Q: What does PBEsol give for dipalladium silicide (Pnnm, orthorhombic) (at 5 GPa)?
A: The cell volume per atom is 14.0 Å³/atom.
In the lab, Pd2Si (P-62m) at ambient pressure shows a volume of 13.94 Å³/atom (diffraction).

Q: What does MACE-MPA-0 (machine-learned potential) give for ZrNbTi2O8 (C222, orthorhombic)?
A: The cell volume per atom is 13.1 Å³/atom.